First-principles data

PBEsol gives Cu$_{3}$CoCd$_{2}$Mg$_{2}$ (P4/mmm) (2 + 2 superlattice) a Poisson's ratio (Hill average) of 0.341, a longitudinal speed of sound in a polycrystal of 4.360 km/s, a transverse speed of sound in a polycrystal of 2.144 km/s and an elastic Debye temperature of 291.5 K. r²SCAN predicts that chalcopyrite zinc tin diarsenide has a formation energy of -0.27 eV/atom. Experiment gives it a formation enthalpy of -58.6 kJ/mol. optB88-vdW predicts that YLaN$_{2}$ (P4/nmm) (2 + 2 superlattice) has a density of states within about 0.4 eV of the Fermi level of 0.093 states/eV per atom. PET-MAD-S 1.6+D3(BJ) (machine-learned potential) gives ordered Zn$_{0.5}$Cd$_{0.5}$S$_{0.25}$Se$_{0.25}$Te$_{0.5}$ (P$\bar{4}$) (2 + 2 superlattice) a bulk modulus of 52 GPa. HSE06 gives gamma′-Co$_{3}$Nb a computed band gap of 0.00 eV. PBEsol+DMFT gives ZrCo$_{2}$SiGe (Cmmm) (1 + 1 superlattice) a largest lasting moment of a d shell in the paramagnet of 0.163 μB, a largest instantaneous moment of a d shell of 1.373 μB and a mass enhancement of the quasiparticles of 1.270. r²SCAN gives TlRbLi2TeSe (Pm) (4 + 4 superlattice) a hole mass (harmonic mean over directions) of 0.632 m_e. r2SCAN-L predicts that TaSe2 (R-3m) (remark: doubtful: it includes the strain energy of another functional's geometry) has a formation energy of -0.85 eV/atom. PBEsol predicts that indium monobromide (InBr) (Fm$\bar{3}$m) has a mean electron effective mass of 0.22 m_e. r²SCAN gives Sr2AgHgBi2 (P3m1) (1 + 1 superlattice) (remark: doubtful: it relaxed to a cell whose proportions differ from the given one's by over 8%) a formation energy of -0.65 eV/atom. LDA gives AuSn (P6/mmm) (4 + 4 superlattice) a computed band gap of 0.00 eV. Measurements on AuSn (B8_1, P63/mmc) find a band gap of 0 eV (a metal, no gap). MACE-MPA-0 (machine-learned potential) gives dititanium carbide (Ti$_{2}$C) (P$\bar{3}$m1) a formation energy of -0.67 eV/atom. PBEsol predicts that ScLuCs$_{2}$Te$_{4}$ (R$\bar{3}$m) (1 + 1 superlattice) has a volume of 35.5 Å³/atom. r²SCAN predicts that CdPdPtSc (I$\bar{4}$m2) has a volume of 17.2 Å³/atom. HSE06 predicts that Ni$_{2}$AuCuCo (Pmn2$_{1}$) (2 + 2 superlattice) has a net magnetic moment of 0.73 μB/atom. B3PW91 gives AlGaO$_{3}$ (R3c) a computed band gap of 6.14 eV. In experiments on AlGaO3 (alloy, R-3c), the band gap is 6.45 eV (film, XPS energy-loss onset).